Formula	Symmetry	System	experiment	Theory	Remark	Result
AlIn<sub>5</sub>NP<sub>5</sub>	P1, no. 1	nitrogen-site carbon (CN), 1 in 4	-	MACE-MPA-0 (machine-learned potential)	-	substitution energy 1.56 eV
Heusler SnPd<sub>2</sub>Sc	Fm-3m, no. 225	(110) facet, 4.6 Å film	-	HSE06	-	average DOS within approximately ±0.2 eV of the Fermi level 0.385 states/eV per atom
SbSeCl	R-3m, no. 166	antimony-site lead (PbSb), 1 in 8	-	HSE06+D3(BJ)	doubtful: it includes the strain energy of another functional's geometry	substitution energy 0.02 eV
Cd3Zn2Te5	Cm	(010) surface, 8.9 Å film	Zn0.40Cd0.60Te (alloy, F-43m): band gap 1.84 eV (film, 4.5 K, exciton photoluminescence plus binding energy)	HSE06	-	calculated E<sub>g</sub> 2.35 eV
MoSi2-type PdTi<sub>2</sub>	I4/mmm, no. 139	palladium-site lead (PbPd), 1 in 9	-	AM05	-	average DOS within approximately ±0.4 eV of the Fermi level 0.874 states/eV per atom
CrCsTe<sub>2</sub>	R-3m, no. 166	(11-20) facet, 8.3 Å film	-	r2SCAN+rVV10	-	net spin moment 0.75 Bohr magnetons per atom
TiCoSi	P4/nmm	neutral Si-on-Co antisite, 24-atom cell, from the pure elements	-	PBEsol	-	defect formation enthalpy ΔH<sub>f</sub> 0.38 eV
Pt6Ge3Si	Amm2	(010) surface, 3.5 Å film	-	BEEF-vdW	-	CBM depth below vacuum 4.98 eV
In<sub>2</sub>ScRbCl<sub>6</sub>	R3, no. 146	-	-	LDA	-	calculated widest band gap in the vicinity of the Fermi level 2.749 eV; calculated E<sub>gap</sub> (HOMO-LUMO) 2.749 eV
NaBa3IrO6	R-3c	neutral Ba vacancy, 44-atom cell	-	PBEsol	-	spin polarisation in the vicinity of the Fermi level -56.34 %
RhRu<sub>3</sub>	Imm2, no. 44	-	-	PBEsol	-	polycrystalline shear wave velocity 3.837 km s⁻¹; Debye temperature from elastic constants 535.6 K
RhZn7	Fm-3m	Pt substituting for Rh, 1 in 4	-	LDA	-	average DOS within approximately ±0.4 eV of the Fermi level 0.285 states/eV per atom